{"compound": "cubic Ce2 La2 O7", "space_group": "Fd-3m, #227", "method": "DFT-HSE06", "calculated band gap [eV]": 4.02}
{"compound": "monoclinic Ag2 Cs1 Pa1 S2 Te2", "space_group": "C2/m, #12", "method": "DFT-r2SCAN", "calculated band gap [eV]": 0.33}
{"compound": "monoclinic Li6 N5 Sc1 Zr2", "space_group": "Cm, #8", "method": "r2SCANh", "calculated band gap [eV]": 1.53}
{"compound": "cubic Cs2 H6 Lu1 Na1", "space_group": "Fm-3m, #225", "method": "DFT-HSE06", "calculated band gap [eV]": 4.19}
{"compound": "SrBeBiH", "space_group": "P-3m1", "method": "DFT-r2SCAN", "calculated band gap [eV]": 1.00}
{"compound": "hexagonal Hf2 Si1 V3", "space_group": "P63/mmc, #194", "method": "DFT-r2SCAN", "calculated band gap [eV]": 0.00}
{"compound": "orthorhombic Be1 Ca1 Cd1 F4 O4 S1", "space_group": "Pmma, #51", "method": "DFT-HSE06", "calculated band gap [eV]": 5.95}
{"compound": "tetragonal Ag3 As4 Li9", "space_group": "I-42m, #121", "method": "DFT-HSE06", "calculated band gap [eV]": 1.09}
{"compound": "trigonal ordered Mg0.5Cd0.5Se0.5S0.5", "space_group": "P3m1, #156", "method": "DFT-HSE06", "calculated band gap [eV]": 2.42}
{"compound": "tetragonal S4 Si1 Y5", "space_group": "I4/m, #87", "method": "DFT-r2SCAN", "calculated band gap [eV]": 0.00}
{"compound": "tetragonal Hf5 Hg3 Re3", "space_group": "I4mm, #107", "method": "DFT-r2SCAN", "calculated band gap [eV]": 0.00}
{"compound": "monoclinic C2H6ON2", "space_group": "P21/c, #14", "method": "DFT-HSE06", "calculated band gap [eV]": 6.65}
{"compound": "monoclinic H1 O2 Tl1", "space_group": "P21/c, #14", "method": "DFT-HSE06", "calculated band gap [eV]": 1.16}
{"compound": "orthorhombic B2 Hf1 O5", "space_group": "Pbcn, #60", "method": "DFT-HSE06", "calculated band gap [eV]": 6.89}
{"compound": "triclinic Ge2 O7 Sn2", "space_group": "P-1, #2", "method": "DFT-HSE06", "calculated band gap [eV]": 3.09}
{"compound": "Ca4Lu2O7", "space_group": "P-1", "method": "DFT-HSE06", "calculated band gap [eV]": 5.55}
{"compound": "trigonal Ag1 Cs7 I8 O48 Sn8", "space_group": "P3, #143", "method": "r2SCANh", "calculated band gap [eV]": 3.51}
{"compound": "monoclinic Ge1 K2 Se3", "space_group": "P21/c, #14", "method": "DFT-HSE06", "calculated band gap [eV]": 2.67}
{"compound": "trigonal B1 O5 Si1 Y1", "space_group": "P3121, #152", "method": "DFT-HSE06", "calculated band gap [eV]": 6.74}
{"compound": "orthorhombic F1 Li1", "space_group": "Pnma, #62", "method": "DFT-HSE06", "calculated band gap [eV]": 9.87, "measured": "F1 Li1 (Fm-3m): band gap = 14.2 eV (single crystal, direct)"}
{"compound": "Ca4YSbTe4", "space_group": "I4/m", "method": "DFT-HSE06", "calculated band gap [eV]": 1.34}
{"compound": "triclinic Bi1 I1 Mn3 O24 Se7", "space_group": "P1, #1", "method": "DFT-HSE06", "calculated band gap [eV]": 1.82}
{"compound": "tetragonal Fe6 Mo1 Sn4", "space_group": "I4/mmm, #139", "method": "DFT-r2SCAN", "calculated band gap [eV]": 0.00}
{"compound": "calcite-type InBO3", "space_group": "R-3c", "method": "evGW0", "calculated band gap [eV]": 5.82, "measured": "band gap = 5.4 eV (powder)"}
{"compound": "rhombohedral Cu1 F6 P1", "space_group": "R-3, #148", "method": "DD-r2SCANH with spin-orbit coupling", "calculated band gap [eV]": 7.52}
{"compound": "trigonal Ag3 S6 Sc2 Y1", "space_group": "P31m, #157", "method": "DFT-HSE06", "calculated band gap [eV]": 2.67}
{"compound": "MoAuB2", "space_group": "P3m1", "method": "DFT-r2SCAN", "calculated band gap [eV]": 0.00}
{"compound": "cubic ordered AcAs0.25P0.75", "space_group": "Pm-3m, #221", "method": "HSE06 with spin-orbit coupling", "calculated band gap [eV]": 0.35}
{"compound": "monoclinic N5 Ta2 W1", "space_group": "C2/m, #12", "method": "DFT-r2SCAN", "calculated band gap [eV]": 0.00}
{"compound": "cubic O6 Sc3 Y1", "space_group": "Ia-3, #206", "method": "DFT-HSE06", "calculated band gap [eV]": 5.41}
{"compound": "rhombohedral As1 Cu3 Se3 W1", "space_group": "R3m, #160", "method": "DFT-HSE06", "calculated band gap [eV]": 1.51}
{"compound": "tetragonal As2 Mg7 Te6 Zn2", "space_group": "P-4m2, #115", "method": "DFT-HSE06", "calculated band gap [eV]": 1.62}